When tetragonal C2Hf2N3Ti3 (#139) is calculated with DFT (PBE), the density of states within about 0.2 eV of the Fermi level is 0.364 states/eV per atom.

When hexagonal barium copper telluride (Ba2CuTe3) (#174) (pressurized to 6 GPa) is calculated with PBE+D3(BJ) (remark: doubtful), the density of states at the Fermi level is 0.263 states/eV per atom.

In experiments on TiSe2 (P-3m1) at ambient pressure, the volume is 21.80 Å³/atom (diffraction). We ran DFT (PBEsol) on tetragonal titanium selenide (TiSe2) (#137) (pressurized to 4 GPa) and found that its volume is 20 Å³/atom.

As measured, SSn (Pnma) has a band gap of 1.08 eV (300 K, optical absorption). When orthorhombic SSn (#62) is calculated with GW (G₀W₀@PBE), the calculated band gap is 1.0 eV.